Calculated properties

formula; space group; case; functional; remark; result; observed
L12 AgPt3; Pm-3m; -; r2SCAN+rVV10; -; density of states within about 0.4 eV of the Fermi energy 0.818 states/eV per atom; -
ZnBeS2; Cm; -; evGW0@r2SCAN; -; theoretical energy band gap 4.26 eV; -
Cu2GeS3 (copper germanium sulfide); Imm2; -; optPBE-vdW; -; density of states within about 0.4 eV of the Fermi energy 0.133 states/eV per atom; -
ScPd2Sn; P63/mmc; -; PET-MAD-S 1.6 (machine-learned potential); -; "elastic stiffness coefficient c44 23.08 GPa; Poisson's ratio from the Hill-averaged bulk and shear moduli 0.357; longitudinal acoustic velocity (polycrystalline average) 4.394 km s⁻¹; shear sound speed (polycrystalline) 2.072 km s⁻¹; Debye temperature from elastic constants 262.3 K"; ScPd2Sn (cubic L21 Heusler, Fm-3m): Debye temperature = 277 K (ceramic, calorimetric, relaxation calorimetry)
InAg6Sr2(11-20) slab; P-3m1; t_film = 12.3 Å; r²SCAN; -; "mean nearest-neighbor separation 2.895 angstrom; slab thickness d between the centres of the outermost atoms 11.89 angstrom; minimum interatomic distance 2.753 angstrom"; -
Ga4NP2Sb; P3m1; Sb_N^× center, supercell size: 32 atoms, reference: pure elements; PET-MAD-S 1.6 (machine-learned potential); -; formation energy -0.52 eV; -
WCl4 (tungsten tetrachloride); C2/m; Cl_i^× center, 40 atoms/cell; r2SCAN+rVV10; -; max. displacement of host atoms 1.302 angstrom; -
Pb2SeTe(11-20) slab; R3m; t_film = 4.3 Å; HSEsol; -; theoretical energy band gap 1.64 eV; bulk PbSe0.5Te0.5 (alloy, Fm-3m): band gap = 0.3 eV (300 K, optical gap)
TaSrBa2O6(010) slab; C2/m; t_film = 12.1 Å; PBEsol; -; density of states within about 0.2 eV of the Fermi energy 1.042 states/eV per atom; -
Gd2Si2O7 (gadolinium pyrosilicate); P21/c; -; PBEsol; -; "unit-cell parameter a 4.715 angstrom; unit-cell parameter b 10.98 angstrom; lattice constant c 5.641 angstrom; crystal density 5.516 g/cm^3; mean nearest-neighbor separation 1.752 angstrom; conventional unit cell angle β 95.86 degrees"; Gd2Si2O7 (phase not stated): density = 5.34 g/cm³
Sn2Pt9Mn; P4/mmm; V_Pt^× center (site 1 of 4), 24 atoms/cell; r2SCAN+rVV10; -; "density of states within about 0.4 eV of the Fermi energy 0.630 states/eV per atom; spin polarization near E_F 14.92 %; net μ_spin per cell 9.81 μ_B; largest on-site spin moment 4.229 μ_B"; -
AlPdPt2; Fmmm; Ga_Al center, 1/8 substitution; PET-MAD-S 1.6 (machine-learned potential); -; energy of substitution 0.87 eV; -
RuSr2NaO6; P21/c; Na_Sr^× center, 40 atoms/cell; PBEsol; doubtful: the moment doesn't fit the electron count, so bands are partly filled on this k-mesh; "net μ_spin per cell 2.223 μ_B; largest on-site spin moment 0.321 μ_B"; -
B2 CoGa; Pm-3m; Rh substituting for Ga, 1 in 16; r²SCAN; -; "unit-cell parameter a 2.850 angstrom; average distance from the dopant site to its 8 nearest neighbors 2.531 angstrom; volume change per atom 0.637 %"; -
Ni3Pt2Co2; I4/mmm; -; PET-OMat-S (machine-learned potential); -; average volume per atom 12.4 Å3/atom; -
alpha-calcium fluoride; -; Zn_Ca center, 1/8 substitution; HSE06; -; "theoretical largest energy gap near the Fermi level 8.614 eV; theoretical energy of the lowest unoccupied state relative to the highest occupied state 8.614 eV"; undoped CaF2 (Fm-3m): band gap = 12.0 eV (approximate value)
Pt4Ti3Si4; C2/m; -; AM05; -; density of states within about 0.4 eV of the Fermi energy 0.557 states/eV per atom; -
stannite copper cadmium germanium selenide; -; Ga_Cu center, 1/8 substitution; HSE06; -; "theoretical largest energy gap near the Fermi level 0.428 eV; theoretical energy of the lowest unoccupied state relative to the highest occupied state 0.000 eV"; undoped Cu2CdGeSe4 (tetragonal stannite, I-42m): band gap = 1.2 eV (single crystal, 300 K, optical absorption)
orthorhombic cesium lead trichloride; Pnma; Al_Pb center, x_Al = 25%; PBEsol+D3(BJ); -; "theoretical largest energy gap near the Fermi level 1.603 eV; theoretical energy of the lowest unoccupied state relative to the highest occupied state 0.000 eV"; -
CdV2Br6; C2/m; 2D sheet, 2 layers thick; HSE12; not the ground state; largest on-site spin moment 2.742 μ_B; -
tetragonal triuranium silicide(101) slab; -; t_film = 4.8 Å; HSE03; -; density of states within about 0.2 eV of the Fermi energy 1.372 states/eV per atom; -
TeO2 (tellurium dioxide); P212121; Ni_Te center, x_Ni = 25%; GW (G0W0 from HSE06); -; "theoretical largest energy gap near the Fermi level 2.862 eV; theoretical energy of the lowest unoccupied state relative to the highest occupied state 2.862 eV"; undoped TeO2 (P41212): band gap = 3.58 eV (powder, 295 K, diffuse reflectance)
mullite-type Al4Bi2O9; -; -; HSE06; -; "theoretical largest energy gap near the Fermi level 4.097 eV; theoretical energy of the lowest unoccupied state relative to the highest occupied state 4.097 eV"; -
AlIn7PAs7; Pmm2; V_In^× center (site 5 of 7), 32 atoms/cell; MS1; -; theoretical energy of the lowest unoccupied state relative to the highest occupied state 0.000 eV; -